Computed values

- Ir8B8I (space group C2/m): DFT (r2SCAN) V/N 15.8 Å³ per atom
- Al8C3N4 (space group R-3m): DFT (r2SCAN) V/N 11.0 Å³ per atom [measured: volume = 10.93 Å³/atom (diffraction)]
- Cs13NaMgGe16 (1 0 2) (space group P21/c): DFT (r2SCAN) surface energy 0.24 J m⁻²
- AgCuCdSiSe4 (space group I-4): DFT (r2SCAN) E_b (hydrogenic donor) 12.5 meV, a_B* of a hydrogen-like donor 52.2 Å, ε_static (point-charge screening) 11.1
- NiTh2O4 (space group P-3m1): DFT (r2SCAN) calculated band-gap energy 0.00 eV
- Cu4CoI5 (space group P1): DFT (r2SCAN) (remark: the magnetic order is undecided) magnetization M 0.20 Bohr magnetons per atom
- NaCa6GdF16 (space group Cm): DFT (r2SCAN) (remark: the magnetic order is undecided) maximum atomic magnetic moment μ_max 6.75 μB
- In9AlSb2As8 (3 1 2) (space group P-4): r²SCAN+rVV10 surface energy 0.68 J m⁻²
- IrPd3Al2Bi (space group P4/nmm): DFT-PBEsol density 11.51 g/cc, energy above the convex hull of competing phases 38 meV/atom, electronic density of states at the Fermi level N(E_F) 0.31 per eV per atom
- KMg2Be5P5 (space group P63/mmc): r²SCAN+rVV10 formation energy -0.50 eV per atom
- K3Sr16Sm5SbAsS22 (space group Cm): r²SCAN+rVV10 V/N 27.3 Å³ per atom
- samarium digermanate (Sm2Ge2O7) (space group P41212): DFT (r2SCAN) B_0 142 GPa
- LiCa4B3N6 (space group Im-3m): PBEsol ΔSCF, scaled to measurement estimated position of the lowest-energy 4f–5d absorption of trivalent cerium 2.65 eV
- Mg6Sb2Te3 (space group Imm2): the study of doping limits (r²SCAN+rVV10, against HSE06's band edges) VBM-referenced Fermi energy at the hole-doping limit 0.44 eV, n-type Fermi-level pinning position below the conduction band edge 0.62 eV, doping limit (lesser of n-type and p-type) 0.44 eV
- NaCa4SiS4 (space group Pban): DFT (r2SCAN) density 2.45 g/cc, energy above the convex hull of competing phases 30 meV/atom, cohesion energy 4.54 eV per atom
- Ta3VO (space group Cm): DFT (r2SCAN) V/N 14.6 Å³ per atom
- Sr8Cu4(AsO4)7(CO3)F (space group Pm): r²SCAN+U density 4.25 g/cc, energy above the convex hull of competing phases 24 meV/atom
- 2H-barium nickel trioxide (space group P63/mmc): a learned potential, on slabs that it relaxed and DFT didn't weighted surface energy ⟨γ⟩ from the Wulff construction (slabs optimised with an ML potential, not with DFT) 1.04 J m⁻², surface area share of the dominant form in the equilibrium morphology (slabs relaxed by ML potential, not DFT) 67 %, equilibrium morphology flatness from MLFF-optimised slabs without DFT re-optimisation 1, Wulff shape elongation (MLIP-relaxed slabs, no DFT relaxation) 2.11, Wulff shape sphericity (MLIP-relaxed slabs, no DFT relaxation) 0.87
- Cu2CdSnSeS3 (space group Cm): hybrid DFT (HSE06) calculated band-gap energy 0.97 eV
- Ag2Ir3Te9 (space group Cmcm): DFT (r2SCAN) B_0 69 GPa
- YZrRe3Os (space group P63mc): DFT (r2SCAN) shear modulus 66.1 GPa, elastic modulus 182 GPa
- Ba5Nb5O14 (space group P2/m): DFT (r2SCAN) formation energy -2.97 eV per atom
- NdZnAsO (space group P4/nmm): hybrid DFT (HSE06) density 6.72 g/cc, energy above the convex hull of competing phases -78 meV/atom
- In2Zr6P3S6 (space group C2/m): DFT (r2SCAN) magnetization M 0.00 Bohr magnetons per atom